DFT results

formula	symmetry	system	observed	functional	remark	net magnetic moment [μB per atom]
thiospinel MgCr₂S₄	-	at 5 gigapascals	-	WC	-	0.86
orthorhombic B1 Fe1	Pnma, No. 62	-4.5% [100] uniaxial strain, lateral dimensions fixed	unstrained B1 Fe1 (Pnma): saturation moment per atom = 0.56 μB (extrapolated to 0 K)	DFT-PBEsol	-	0.52
monoclinic Nb1 O8 Ti1 Zr2	C2/m, No. 12	-	-	DFT (r2SCAN)	-	0.08
BaLaCo2O6	P4/mmm	-2% biaxial strain in the (001) plane	unstrained Ba0.5La0.5CoO3 (P4/mmm): saturation moment per atom = 0.3 μB (5 K, SQUID magnetometry)	DFT-PBEsol	doubtful	0.43